Calculated properties

Within PBE+D3, hexagonal Ce₂O₃ is found to have an E_f of -3.31 eV per atom. When Ce2O3 (P-3m1) is measured, the formation enthalpy is -435 kcal/mol, or -3.7727 eV/atom (La2O3 type, 298 K). Within PBE0, 3R-LaCuO₂ is found to have an E_f of -2.46 eV per atom. Within revTPSS, B20 FeGe (P213) is found to have an E_f of -0.19 eV per atom. V2CAs (P63/mmc) was studied in vdW-DF3-opt2, where its E_f equals -0.60 eV per atom. V₅Ge₃ (#140) was studied in LAK, where its E_f equals -0.37 eV per atom. In the lab, it shows a formation enthalpy of -331.8 kJ/mol, or -0.4299 eV/atom (tetragonal, 298 K). Within DFT-PBEsol, zinc-blende GaN (F-43m) is found to have an E_f of -0.58 eV per atom. Experiment gives GaN (P63mc) a formation enthalpy of -37.7 kcal/mol (standard heat of formation extracted from N2 equilibrium pressure curve, equilibrium N2 pressure). Cs₂In₂(Te₄O₁₀)(TeO₃)₂ (#2) was studied in r2SCAN+D4, where its E_f equals -1.43 eV per atom. Within DFT-PBEsol, Tl₃CuNb₂Se₁₂ (#14) is found to have an E_f of -0.44 eV per atom. Within DFT (LDA), LuCo₃ (#166) is found to have an E_f of -0.26 eV per atom. Within vdW-DF2, crocoite (PbCrO₄) is found to have an E_f of -2.00 eV per atom. Experiment gives it a formation enthalpy of -930.9 kJ/mol (298.15 K). Within revTPSS, B1 ThC is found to have an E_f of -0.38 eV per atom. In the lab, it shows a formation enthalpy of -29.6 kcal/mol (single crystal, 298 K). ScRh₃ (#221) was studied in r2SCANh, where its E_f equals -0.72 eV per atom. Experimentally, it has a formation enthalpy of -207 kJ/mol (give or take 0.015, by direct synthesis calorimetry).